DFT results

- InGaP2 in P3m1, (11-20) surface, 6.0 Å film: HSE06@PBE E_vac − E_VBM 5.94 eV
- Bi3SbTe6, neutral Sb-on-Bi antisite (site 3 of 3) in a sheet, 20-atom cell: HSE06@PBE EA 4.31 eV
- NiPtSi(11-20) surface in #156, t_film = 7.8 Å: DFT (PBE) calculated band-gap energy 0.00 eV; vs observed: bulk NiPtSi (P-62m): band gap = 0 eV (metallic, no gap)
- AlNi2Ti(110) surface in #225, t_film = 6.3 Å: DFT (r2SCAN) (remark: doubtful: it includes the strain energy of another functional's geometry) surface formation energy 1.97 J/m2
- niobium(110) surface, t_film = 9.3 Å: DFT (PBE) electronic density of states near the Fermi level (within about 0.2 eV) 1.338 states/eV per atom
- matlockite (PbFCl), neutral hydrogen interstitial, 24-atom supercell: DFT (PBEsol) calculated widest gap in the density of states around EF 3.298 eV, calculated HOMO-LUMO gap 0.000 eV; vs observed: undoped PbFCl (P4/nmm): band gap = 5.2 eV (single crystal, reflection spectroscopy)
- γ-GaSe in R3m, sheet, 2 layers: r²SCAN+D4 cleaving energy 0.24 J/m2
- Au3Ti(100) surface in #139, t_film = 4.3 Å: DFT (PBE) net magnetic moment μ 0.16 μB per atom
- ordered Ga0.5Al0.5Sb(010) surface in #8, t_film = 5.6 Å: DFT (PBE) workfunction 4.37 eV
- gamma-triphosphorus pentanitride, oxygen at the nitrogen position (site 3 of 3), 1 out of 20: DFT (PBEsol) unit-cell edge length a 2.609 Å, lattice constant b 12.98 Å, lattice constant c 4.426 Å, average of the 2 shortest interatomic distances from the doping site 1.630 Å, volume change per atom 0.497 %
- ordered Ge0.5Si2.5N4 in #6, neutral silicon-site vacancy (site 2 of 5), 28 atoms per supercell, pure elements as reference: DFT (PBE) (remark: doubtful: the run may have ended in a false, metastable or unconverged electronic or spin state) formation energy E_f 11.29 eV
- ordered Sn0.5Si0.5S2 in #115, neutral antisite silicon on the sulfur sublattice (next to 2 Si), 24 atoms per supercell, pure elements as reference: rVV10 formation energy E_f 2.57 eV
- ordered Zr0.5Ti0.5Si2(110) surface in #22, t_film = 4.3 Å: DFT (PBEsol) mean nearest-neighbor separation 2.463 Å, slab thickness between the outermost nuclei 3.001 Å, shortest interatomic distance 2.390 Å
- IrPd2NiGe2 in P4/nmm, (100) surface, 7.4 Å film: DFT (r2SCAN) electronic density of states near the Fermi level (within about 0.2 eV) 0.480 states/eV per atom
- ordered Ga0.5Al0.5Ni in #225, neutral antisite aluminum on the nickel sublattice, 32 atoms per supercell, pure elements as reference: rVV10 (remark: doubtful: it includes the strain energy of another functional's geometry) formation energy E_f 1.52 eV
- BiSbSe3, two-dimensional crystal, +1.5% in-plane biaxial strain: DFT (PBEsol) E_vac − E_VBM 5.76 eV
- monoclinic nickel tungstate: PET-OMat-S (machine-learned potential) volume 11.2 Å³/atom; vs observed: volume = 10.65 Å³/atom (diffraction)
- WIrO6 in P4/mmm, neutral O vacancy (next to 2 Ir), 32-atom cell: DFT (PBEsol) electronic density of states near the Fermi level (within about 0.4 eV) 0.494 states/eV per atom
- Al6Co in #139: DFT (PBEsol) electronic density of states near the Fermi level (within about 0.2 eV) 0.430 states/eV per atom
- Mg5ZnO6 in Cmmm, (010) surface, 19.0 Å film: hybrid DFT (HSE06) E_vac − E_VBM 5.48 eV
- NbTaLi2O6(11-20) surface in #148, t_film = 7.7 Å: DFT (PBEsol) surface formation energy 1.24 J/m2
- MoWTaN3 in #156, neutral nitrogen-site vacancy (next to 3 Ta and 3 W), 24-atom supercell: DFT (PBEsol) average outward breathing displacement of the defect's nearest neighbours -0.012 Å, displacement d_max of the most displaced host atom 0.058 Å
- TlBiSeTe in R3m, (11-20) surface, 8.7 Å film: DFT (PBEsol) mean nearest-neighbor separation 2.860 Å, slab thickness between the outermost nuclei 6.663 Å, shortest interatomic distance 2.710 Å
- anatase iridium oxide(001) surface, t_film = 12.1 Å: MACE-MPA-0 (machine-learned potential) surface formation energy 1.34 J/m2